Compound  Symmetry  Theory  Remark  Result  experiment
Cs₂LiAlSb₂  Ibam  DFT-HSE06  -  theoretical least direct gap 1.68 eV  -
Ca₂OI₂  R3̄m  DFT-HSE06  -  theoretical least direct gap 3.28 eV  -
ZnBeSe2  P63mc  DFT-HSE06  -  theoretical least direct gap 3.37 eV  -
LiMnAs  P4/nmm  DFT-HSE06  -  theoretical least direct gap 1.94 eV  -
ScInF₆  R3̄  DFT-PBE  -  theoretical least direct gap 5.76 eV  -
K₂TeSe  P3m1  DFT-HSE06  -  theoretical least direct gap 1.72 eV  -
Rb2Li3AlSe4  C222  HSEsol  -  theoretical least direct gap 3.89 eV; density 3.66 g/cm³; energy above competing phases -42 meV/atom  -
CsLa₂Cl₅  I4/mcm  HSE06+D3  -  theoretical least direct gap 0.83 eV; density 4.32 g/cm³; energy above competing phases 71 meV/atom  -
Rb₂LiFeF₆  P4/mmm  DFT-HSE06  -  theoretical least direct gap 3.58 eV; density 3.81 g/cm³  -
(CNBr)(CNCl)  Pmmn  r²SCAN+D4  -  theoretical least direct gap 5.52 eV  -
AlMoBr₈  Cmcm  r²SCAN+U+rVV10  -  theoretical least direct gap 0.61 eV  -
MnPa₂O₆  C2/c  r²SCAN+U  -  theoretical least direct gap 2.44 eV  -
Li₂Sr₃Zn₂P₄  P3̄m1  r²SCANh  -  theoretical least direct gap 1.32 eV; density 3.76 g/cm³; energy above competing phases 20 meV/atom  -
Cs₃ReO₅  Cmcm  DFT-HSE06  -  theoretical least direct gap 4.13 eV  -
LiTmO₂  I4₁/amd  DFT-HSE06  4f levels left out  theoretical least direct gap 6.20 eV  -
MgAu2O6  P-31m  DFT-HSE06  -  theoretical least direct gap 2.65 eV  -
K₂CaBeF₆  Fm3̄m  DFT-HSE06  -  theoretical least direct gap 9.51 eV  -
Ba4CaZr3O11  Amm2  DFT-HSE06  -  theoretical least direct gap 4.49 eV  -
Lu(SeO₃)F  P2₁/m  DFT-HSE06  -  theoretical least direct gap 5.50 eV  -
KB₅C  P4mm  DFT-r2SCAN  -  theoretical least direct gap 1.17 eV  -
RuO(PO₄)  C2/c  DFT-HSE06  -  theoretical least direct gap 1.98 eV  -
FeSbTe  P21/c  DFT-HSE06  -  theoretical least direct gap 1.30 eV  -
KNaO  P4̄3m  DFT-HSE06  -  theoretical least direct gap 3.31 eV; density 2.43 g/cm³; energy above competing phases 60 meV/atom  -
CaSnN₂  I4₁/amd  DFT-HSE06  -  theoretical least direct gap 2.20 eV  CaSnN2 (R-3m): band gap 2.3 eV (UV-vis diffuse reflectance)